Simulation summary

Formula	Space group	Case	Theory	Remark	Result	experimental value
N1 Nb1 O1	I4$_1$md, #109	under 4 GPa	GW (G0W0@PBEsol)	-	calculated minimum direct band gap 2.258 eV	N1 Nb1 O1 (P21/c): band gap 2.1 eV (film)
Li1 O6 Sb1 W1	Imma, #74	-	r²SCAN	-	enthalpy of formation -1.95 eV atom⁻¹	-
CsCl-type caesium bromide	-	-	LDA	doubtful	directionally averaged hole effective mass (harmonic mean) 1.238 m_e	-
Si2CO6	C2	-	LDA	-	bulk modulus K 84 GPa	-
Pb2 Se1 Te1	Pmn2$_1$, #31	-	r2SCAN+rVV10	-	cell volume per atom 32.0 A^3/atom	-
γ-copper monoiodide	-	under 4 GPa	PBE	-	cell volume per atom 25.9 A^3/atom	CuI (F-43m) at ambient pressure: volume 29.08 Å³/atom (diffraction)
Co2 Fe1 Pt1	P2/m, #10	-	PBEsol	-	average DOS within approximately ±0.2 eV of the Fermi level 0.911 states/eV per atom; ⟨v$_F$⟩ 2.977 10⁵ m/s; electron spin polarization in an energy window around E$_F$ -59.50 %; highest spin moment of any atom 2.660 Bohr magnetons	-
In4N3As	Pmm2	at 5 GPa	PET-OMat-S (machine-learned potential)	-	cell volume per atom 17.9 A^3/atom	-